First-principles data

GeS2 in P4_2/nmc, no. 137 was studied in PBE+D3(BJ) (remark: doubtful), where its hole mass (harmonic mean over directions) equals 1.187 m_e.
Within PBEsol, a Sn2SeTe(11-20) slab in R-3m, no. 166 (film thickness 8.6 Å) is found to have a calculated band gap of 0.52 eV.
Within SevenNet-0+D3(BJ) (machine-learned potential), Ge3Si3P4As2 in Cm, no. 8 is found to have a shear modulus (Hill average) of 15.27 GPa, a Young's modulus (Hill average) of 41.19 GPa and a Poisson's ratio (Hill average) of 0.349.
Within r2SCAN, NaTaO3 in R3c, no. 161 is found to have a volume of 11.8 Å³ per atom. Measurements on NaTaO3 (Pnma) find a volume of 12.54 Å³/atom (diffraction).
A neutral Ca monovacancy (V_Ca) in CaSrF4 in R-3m, no. 166 (pure-element reservoirs, 24-atom supercell) was studied in PBE (remark: doubtful: it includes the strain energy of another functional's geometry), where its formation energy equals 13.64 eV.
a Si3C2Ge(1 1 0) slab in C222_1, no. 20 (film thickness 4.5 Å) was studied in PBE, where its ionization potential equals 4.05 eV.
a SnGeO4(0 1 0) slab in Cmmm, no. 65 (film thickness 13.3 Å) was studied in PBE, where its mean distance to the nearest neighbour equals 1.956 Å, its distance between the film's outermost nuclei equals 12.60 Å and its shortest distance between two atoms equals 1.870 Å.
Within PBEsol, a neutral N monovacancy (V_N) (site 2 of 2) in δ-MoN in P6_3mc, no. 186 (simulation box of 32 atoms) is found to have a density of states within about 0.4 eV of the Fermi level of 0.425 states/eV per atom.
Within PBEsol, an AgAl(11-20) slab in P-6m2, no. 187 (film thickness 8.8 Å) is found to have a work function of 4.16 eV.
Hf2ZrSe3Te3 in Cm, no. 8 was studied in PBE+D3(BJ), where its mean spacing of the layers equals 6.396 Å.
Within HSE06, an isolated sheet of Sn2SeS3 is found to have an electron affinity of 5.11 eV.
A thin film exposing the (100) face of IrO2 (~11 Å thick) was studied in RPBE, where its density of states within about 0.2 eV of the Fermi level equals 0.803 states/eV per atom.
A neutral O monovacancy (V_O) in body-centered tetragonal ZnO (simulation box of 32 atoms) was studied in PBEsol, where its calculated widest gap near the Fermi level equals 1.553 eV and its calculated gap between filled and empty levels equals 1.553 eV. Measurements on undoped ZnO (phase not stated) find a band gap of 3.4 eV (Zn-excess phosphor).
An isolated sheet of BiSbTe3 was studied in PBE, where its ionization potential equals 5.20 eV.
Within PBE+D3, a sheet of Sn4S7Se in Cm (1 layer) (remark: doubtful) is found to have an ionization potential of 6.66 eV.
Within rSCAN, a Sn-on-Al substitution (Sn_Al) (4-fold site) in a sheet of CuAl2S4 (1 of 8 replaced) (remark: doubtful: it includes the strain energy of another functional's geometry) is found to have a substitution energy of 2.74 eV.